First-principles data

## PtO (P42/mmc)
DFT-PBEsol results
B_0: 213 GPa

## Ta2Te (P2_1/m)
DFT (r2SCAN) results
magnetic moment per atom: 0.00 μB/atom

## Li2ZnSnO4 (I-4m2)
DFT (r2SCAN) results
average volume per atom: 9.8 Å^3/atom

## β-BiTaO4
hybrid DFT (HSE06) results
calculated minimum direct band gap: 4.20 eV
experimental value: band gap = 2.77 eV (powder, UV-visible diffuse reflectance)

## CuSnF6 (P-1), face: (1 1 1)
r2SCAN+rVV10 results
minimum surface energy among terminations of the (111) plane: 0.49 J/m^2

## NiVTe2 (Pmna)
r2SCAN+rVV10 results
average volume per atom: 21.9 Å^3/atom

## Ba4Nb2O9 (P63/m), interstitial H
DFT (r2SCAN) results
E_b of one added H atom: -1.47 eV
relaxation volume of one H interstitial: 1.1 Å3
H-induced change in net cell magnetic moment (one atom added): 1 μB

## MoRhP(1 1 2) surface (Pnma)
DFT (r2SCAN) results
surface energy σ: 2.08 J/m^2

## ordered In0.75Ga0.25P(1 0 2) surface (I-42m)
r2SCAN+rVV10 results
surface energy σ: 0.88 J/m^2

## ordered Mg0.25Zn0.75O (Cm)
DFT (r2SCAN) results
average volume per atom: 11.8 Å^3/atom

## ZnV2O6 (Pbcn), (111) surface
DFT (r2SCAN) results
surface energy σ: 0.65 J/m^2

## La2(HPO3)3 (Pnma)
DFT (r2SCAN) results
r2SCAN high-frequency relative permittivity: 3.06

## Gd2HfB4 (C2/m)
DFT (r2SCAN) results
ρ: 9.11 g cm⁻³
energy above the convex hull of competing phases: 49 meV/atom
cohesive energy: 6.25 eV/atom
total DOS at the Fermi energy: 0.28 per eV per atom

## Hf5Si3N (P6_3/mcm)
DFT (r2SCAN) results
γ (most stable face and termination, N-rich limit): 1.97 J/m^2
N-rich-limit work function ϕ of the energetically favoured termination of the easiest-to-form face: 3.84 eV

## Nb2PdTe6 (C2/m)
r2SCAN+rVV10 results
isolated-layer ionization energy IE (work function if metallic): 5.19 eV
vacuum level difference across the freestanding monolayer: 0.00 eV
calculated ΔE_g (free-standing 1L − bulk): 0.00 eV
total magnetic moment per area of an isolated single layer: 0 μB per nm²
exfoliation energy (E_exf): 28.8 meV/Å^2

## MgRhBi2 (P-3m1)
DFT (r2SCAN) results
G: 25 GPa
modulus of elasticity in tension: 67 GPa